First-principles data

formula, symmetry, system, theory, result, experiment
Cs2PbO3, No. 36, -, DFT (PBEsol), lattice parameter a 11.32 angstrom; lattice constant b 7.721 angstrom; c lattice constant 6.088 angstrom, "a = 11.32, b = 7.84, c = 6.05 Å (on the paper's own axes)"
CsCl-type RuAl, -, "Ru-site Fe, substitution level 1/16", DFT (PBEsol), lattice parameter a 2.973 angstrom; mean dopant-site bond length (CN = 8) 2.610 angstrom; ΔV_atom/V_atom -0.276 %, -
SiO2, I4/mcm, -, rev-vdW-DF2, lattice parameter a 5.656 angstrom; c lattice constant 4.744 angstrom, -
AlBAs2, No. 115, -, DFT (PBEsol), lattice parameter a 3.651 angstrom; c lattice constant 16.14 angstrom, -